We ran LAK on bismuthyl iodate [Pca2_1] and found that its volume is 15.8 Å³ per atom. Experiment gives it a volume of 14.96 Å³/atom (296 K, diffraction). We ran revPBE+D3 on vacancy-ordered double perovskite Rb2SnBr6 [Fm-3m] and found that its volume is 34.5 Å³ per atom. We ran SCAN on NaCl-type ytterbium(II) telluride and found that its volume is 30.3 Å³ per atom. When it is measured, the volume is 32.25 Å³/atom (diffraction). When ferroelectric lithium metaniobate [R3c] is calculated with B3LYP, the volume is 10.8 Å³ per atom. Experiment gives it a volume of 10.62 Å³/atom (293 K, diffraction). We ran revPBE on gurimite (barium orthovanadate) and found that its volume is 16.9 Å³ per atom. Experiment gives Ba3V2O8 (R-3m) a volume of 15.79 Å³/atom (diffraction). When 312 MAX phase Ti3GeC2 is calculated with AM05, the volume is 12.0 Å³ per atom. When thallium titanyl phosphate [Pna2_1] is calculated with r²SCAN+D4, the volume is 14.0 Å³ per atom. As measured, it has a volume of 13.72 Å³/atom (293 K, diffraction). We ran PBE0 on Cr3Ir intermetallic [Pm-3n] and found that its volume is 14.3 Å³ per atom. Experimentally, Cr3Ir (Pm-3n) has a volume of 12.85 Å³/atom (diffraction). We ran HSE on erbium trichloride [C2/m] and found that its volume is 35.4 Å³ per atom. When tetrachlorotitanium [P2_1/c] is calculated with r²SCAN-L, the volume is 30.6 Å³ per atom. Experiment gives it a volume of 29.62 Å³/atom (150 K, diffraction). We ran rVV10 on scandium chromium oxide (Sc3CrO6) [R-3] and found that its volume is 11.7 Å³ per atom. When CoGa2O4 [Imma] is calculated with HSE06+D3, the volume is 10.1 Å³ per atom.